| Formula | Symmetry | Case | Functional | Remark | Result | experimental value |
|---|---|---|---|---|---|---|
| VNi7 | P-6m2 | on the lattice of HfNi7 | HSE06 | - | maximum local spin moment 1.120 μB | - |
| Ba<sub>2</sub>SrRuS<sub>6</sub> | No. 87 | at 4.5 GPa | r²SCAN | - | maximum local spin moment 0.000 μB | - |
| MnBi<sub>2</sub>O<sub>6</sub> | No. 162 | - | HSE06 | not the ground state | maximum local spin moment 3.240 μB | - |
| PbVS3 | Cmc21 | - | HSE06 | - | maximum local spin moment 1.086 μB | - |
| ScFeO<sub>3</sub> | No. 99 | - | rev-vdW-DF2 | - | maximum local spin moment 3.658 μB; median photon energy hν for optical transitions 4.269 eV | ScFeO3 (R3c): ordered moment 3.71 μB (for Fe, 5 K, neutron powder diffraction) |
| Na<sub>3</sub>MnO<sub>4</sub> | No. 121 | - | HSE06 | - | maximum local spin moment 1.814 μB | - |
| La3FeO6 | Cmc21 | spins ferromagnetic | LAK | - | maximum local spin moment 3.950 μB | - |
| Na3PuO4 | Fmmm | +3.6% biaxial strain in the (001) plane | r²SCAN | - | maximum local spin moment 3.448 μB | - |
| MnTcF<sub>6</sub> | No. 225 | spins alternating (111) planes | TASK | - | maximum local spin moment 4.644 μB | - |
| wolframite-type NiMoO<sub>4</sub> | - | - | mTASK | - | maximum local spin moment 1.714 μB | NiMoO4 (C2/m): ordered moment 1.62 μB (for Ni, 1.5 K, neutron powder diffraction) |
| BaVI<sub>4</sub> | No. 10 | spins 120° spiral | rev-vdW-DF2 | - | maximum local spin moment 2.619 μB; ΔE vs. the state converged from a ferromagnetic initial guess -1.247 meV per V atom | - |
| Cr<sub>3</sub>GaHfSe<sub>8</sub> | No. 160 | spins parallel | PBEsol | - | maximum local spin moment 2.857 μB; density of states N(E) averaged over approximately E<sub>F</sub> ± 0.4 eV 0.267 states/eV per atom; spin polarization around the Fermi energy 79.83 % | - |
| Cu<sub>3</sub>SF<sub>8</sub> | No. 21 | - | r²SCAN | - | maximum local spin moment 0.360 μB | - |
| MoMn<sub>3</sub>Te<sub>8</sub> | No. 166 | - | HSE06 | - | maximum local spin moment 3.877 μB | - |
| Hg<sub>2</sub>CrAl<sub>3</sub>O<sub>8</sub> | No. 166 | - | HSE06 | - | maximum local spin moment 2.923 μB | - |
| Rb2NaMnH6 | P-3m1 | - | HSEsol | - | maximum local spin moment 2.145 μB | - |
| MnSn<sub>2</sub>TaO<sub>8</sub> | No. 65 | - | HSE06 | - | maximum local spin moment 3.529 μB | - |
| CdMoF6 | R-3 | +1.6% biaxial strain in the (0001) plane | AM05 | - | maximum local spin moment 1.679 μB | - |
| MoF<sub>3</sub> | No. 221 | - | r²SCAN | - | maximum local spin moment 2.596 μB | MoF3 (distorted ReO3 type, R-3c): ordered moment 3 μB (for Mo) |
| MnAs<sub>2</sub>O<sub>6</sub> | No. 162 | - | PBEsol | - | maximum local spin moment 4.491 μB; MAE (positive for easy axis) -0.002 meV atom⁻¹; volumetric magnetocrystalline anisotropy K<sub>mc</sub> (positive for easy axis, negative for easy plane) -0.035 MJ/m³; orbital contribution to the magnetic moment of the most magnetic element -0.001 μB | - |
| monoclinic wolframite-type CuWO<sub>4</sub> | - | - | HSE12 | not the ground state | maximum local spin moment 0.820 μB | CuWO4 (P-1): ordered moment 0.67 μB (for Cu) |
| NdSF | P4/nmm | - | LDA (VWN) | - | maximum local spin moment 3.055 μB | - |
| MnGeO<sub>2</sub> | No. 36 | -2% biaxial strain in the (010) plane | LDA+U | - | maximum local spin moment 4.563 μB | - |
| Cs<sub>3</sub>MoO<sub>8</sub> | No. 121 | - | BLYP | - | maximum local spin moment 0.566 μB | - |